| compound | space group | experiment | theory | heat of formation [eV per atom] |
|---|---|---|---|---|
| Hf₂NCl₂ | R3̄m | - | r2SCAN+rVV10 | -1.90 |
| HgCd2Br6 | C2/m | - | r2SCAN+rVV10 | -0.87 |
| bismuth sulfide iodide (BiSI) | Pnma | formation enthalpy = -120 kJ/mol (at 298 K, by electromotive force measurements) | r2SCAN+rVV10 | -0.47 |
| ScAl₂Si | I4/mmm | - | DFT-r2SCAN | -0.40 |